First-principles data

r2SCAN+rVV10 shifted to the HSE06 gap gives C14H14Cl2Sn (space group C2/c, monoclinic) a refractive index in the long-wavelength limit of 1.87, an optical dielectric constant of 3.49, a 589 nm refractive index of 1.94, a long-wavelength birefringence of 0.165, a birefringence Δn at 589 nm of 0.226 and a V-number of 16.

r2SCAN+rVV10 predicts that AgITe3 (space group Pmna, orthorhombic) has a volume per atom of 34.1 Å³/atom. Experimentally, it has a volume of 33.55 Å³/atom (diffraction).

r2SCAN meta-GGA predicts that Al3Hf2Rh (space group P63/mmc, hexagonal) has a density of states at the Fermi energy of 0.64 per eV per atom.

r2SCAN meta-GGA predicts that O6SYb2 (space group C2/c, monoclinic) has a sulfur electric field gradient (V_zz) of 1.03 ×10²¹ V/m², a (V_xx − V_yy)/V_zz at the S site of 0.06, an abs(C_Q) for S of 1.73 MHz and a maximum sulfur nuclear quadrupole resonance (NQR) frequency of 0.866 MHz.

r2SCAN meta-GGA predicts that Cs3O5Os (space group Cmcm, orthorhombic) has an Os spin moment magnitude (with SOC) of 0.30 μ_B.

r2SCAN+rVV10 predicts that Cl6PuTh (space group R-3, rhombohedral) has an electron effective mass of 14.00 m_0.

r2SCAN meta-GGA gives Ga3NiRu2 (space group P4/mmm, tetragonal) an interband ε_2 averaged over 800–2500 nm of 26.

r2SCAN+U predicts that Ag2Cl6NaNi (space group P1, triclinic) has a sodium electric field gradient (V_zz) of 0.171 ×10²¹ V/m², a (V_xx − V_yy)/V_zz at the Na site of 0.56, an abs(C_Q) for Na of 0.429 MHz, a maximum sodium nuclear quadrupole resonance (NQR) frequency of 0.226 MHz, a nickel electric field gradient (V_zz) of 1.64 ×10²¹ V/m² and a (V_xx − V_yy)/V_zz at the Ni site of 0.10.